Computed values

| formula | space group | case | theory | remark | calculated band gap [eV] | measured |
|---|---|---|---|---|---|---|
| BCuSe₂ | #115 | - | HSE06 | - | 1.3 | - |
| B₈Nb₃V | #191 | - | r2SCAN | - | 0.0 | - |
| HfGe4S6 | R3c | - | DD-RSH-CAM with spin-orbit coupling | - | 1.6 | - |
| AlBaGaLiN₂NaO₂ | #10 | - | HSE06 | - | 3.5 | - |
| tin telluride (SnTe) | #62 | - | HSE06 | - | 0.5 | SnTe (Fm-3m): band gap = 0.2 eV |
| Bi₈Te₃ | #166 | - | vdW-DF-cx | - | 0.0 | - |
| gallium monoxide (GaO) | #58 | - | DD-r²SCANH with spin-orbit coupling | - | 3.7 | - |
| radium telluride (RaTe) | #225 | - | HSE06 | - | 2.5 | - |
| Be₄GeTe₅ | #156 | - | HSEsol | - | 1.4 | - |
| Nd2NiPdO5 | P41 | - | r2SCAN | 4f levels left out | 1.2 | - |
| Ruddlesden-Popper Ba2SnO4 | I4/mmm | - | HSE06 | - | 4.4 | - |
| CsRbCdSiSe4 | I222 | - | r²SCAN+rVV10 | - | 2.8 | - |
| SnGe4Si5 | I-4 | - | HSE06 | - | 1.1 | - |
| Al2SnTe | I-42d | - | HSE06 | - | 1.6 | - |
| ordered W₀.₅Mo₀.₅S₄ | #1 | - | DD-r²SCANH with spin-orbit coupling | - | 1.9 | - |
| Ru3ZnSi4 | P-4n2 | - | HSE06 | - | 0.9 | - |
| BPPt | #36 | non-spin-polarized | HSE06 | - | 0.0 | - |
| Cr2MoCN2 | P63mc | - | r2SCAN | - | 0.0 | - |
| As₂S₂Se | #12 | - | r²SCAN+rVV10 | - | 1.0 | As2S2Se (amorphous): optical gap = 2.1 eV |
| thallium indium diselenide (TlInSe₂) | #166 | - | HSE06 | - | 0.4 | TlInSe2 (I4/mcm): band gap = 1.1 eV |
| CsO₈Sb₃ | #164 | - | HSE06 | - | 3.5 | - |
| BaO₄₈Pb₁₄SnTi₁₆ | #99 | - | HSE06 | - | 2.5 | - |
| Ag5Mn4Ga5CrTe15 | Cm | - | HSE06 | - | 0.9 | - |
| AgBa₄Ca₂Hf₈NdO₂₄ | #25 | - | HSE06 | 4f levels left out | 4.4 | - |